Simulation summary

Compound & Space group & System & Theory & Remark & Result & experiment \\
\hline
cubic perovskite BaMoO3 & Pm-3m & +3.6% biaxial strain in the (001) plane & HSE & - & average DOS within approximately ±0.2 eV of the Fermi level 0.347 states/eV per atom; E_strain 23.09 meV/atom; mean in-plane normal stress in the tension-positive convention 9.317 GPa & - \\
GaBP2 & No. 160 & +3% (0001) biaxial strain & optPBE-vdW & - & cell volume per atom 17 Å³ per atom & - \\
Ru4Al7In5 & No. 8 & - & r2SCAN+D3(BJ)-ATM & - & formation enthalpy -0.4 eV atom⁻¹ & - \\
LiAg2SbS4 & No. 82 & - & PBEsol+D3(BJ) & - & m_h* (harmonic average over directions) 0.590 mₑ & - \\
FeRu2Al & No. 166 & - & PET-OMat-S (machine-learned potential) & - & G_Hill 111.8 GPa; VRH Young's modulus 286.0 GPa; maximum phonon frequency at Γ (simulation cell) 340.7 cm^-1; VRH Poisson's ratio 0.279; polycrystalline longitudinal sound velocity 6.399 km s⁻¹; aggregate shear-wave velocity V_S 3.544 km s⁻¹ & - \\
PdMn7 & No. 225 & - & MS-PBEl & - & average DOS within approximately ±0.2 eV of the Fermi level 0.913 states/eV per atom; spin polarization P close to the Fermi level -60.62 %; highest spin moment of any atom 3.779 Bohr magnetons & - \\
YPtZnAl2 & No. 107 & - & DFT-LDA & - & formation enthalpy -0.8 eV atom⁻¹ & - \\
BaIr2Pd & No. 160 & - & r²SCAN & - & average DOS within approximately ±0.2 eV of the Fermi level 1.019 states/eV per atom; mean Fermi speed 2.445 10⁵ m/s & - \\
Mo2SnP & Pmn21 & on the lattice of Mo2AsP & r²SCAN & - & average DOS within approximately ±0.2 eV of the Fermi level 0.522 states/eV per atom & - \\
In2SnSTe2 & No. 156 & - & HSE & - & cell volume per atom 29 Å³ per atom & - \\
InSbSeTe2 & No. 12 & constrained to the BiSbSeTe2 lattice & rVV10 & without LO-TO splitting & highest-frequency Γ mode without LO–TO splitting 161 cm^-1 & - \\
Au3InSb2 & I4/mmm & - & HSE & without LO-TO splitting & highest-frequency Γ mode without LO–TO splitting 150 cm^-1 & - \\
Ba3NbSn2O9 & No. 164 & - & r²SCAN & - & frequency of the lowest Γ-point optical mode (negative values denote imaginary frequencies) -73.14 cm^-1 & - \\
PtSi4C4Sn & P3m1 & +1.5% biaxial strain in the (11-20) plane & r²SCAN & - & cell volume per atom 13 Å³ per atom & - \\
SrAuBi & Cmc21 & - & PET-MAD-S 1.6 (machine-learned potential) & - & cell volume per atom 30 Å³ per atom & SrAuBi (P63/mmc): volume = 28.80 Å³/atom (diffraction) \\
Li2MgGeTe4 & I-4 & - & r2SCANh & - & calculated electronic band gap 2.0 eV & - \\